NiFe [Pmmn]; PET-OMat-S (machine-learned potential); atomic volume 11.2 Å³/atom; vs measured: NiFe (P4/mmm): volume 11.49 Å³/atom (diffraction)
ordered Ta₀.₂₅Nb₀.₇₅N [R3̄m, #166], at 4.5 GPa; r2SCAN; atomic volume 10.6 Å³/atom
rock salt HfC [Fm3̄m, #225]; vdW-DF-cx; atomic volume 12.4 Å³/atom
ordered BeZnS₀.₅Te₁.₅ [Cm, #8]; MACE-MPA-0 (machine-learned potential); atomic volume 23.7 Å³/atom
ordered Sn₀.₅Si₁.₅GeC [Pmm2, #25], -0.75% uniaxial strain along [010]; PBE; atomic volume 17.1 Å³/atom
Ga3PSb2 [I-4m2]; PBE; atomic volume 26.9 Å³/atom
NiO [R-3m], +2% uniaxial strain along [11-20]; rigid-ion Morse (force field); atomic volume 9.3 Å³/atom; vs measured: unstrained NiO (Fm-3m): volume 9.12 Å³/atom (diffraction)
Sn₄Cu₂NiPd [P3̄m1, #164]; PBEsol; atomic volume 18.2 Å³/atom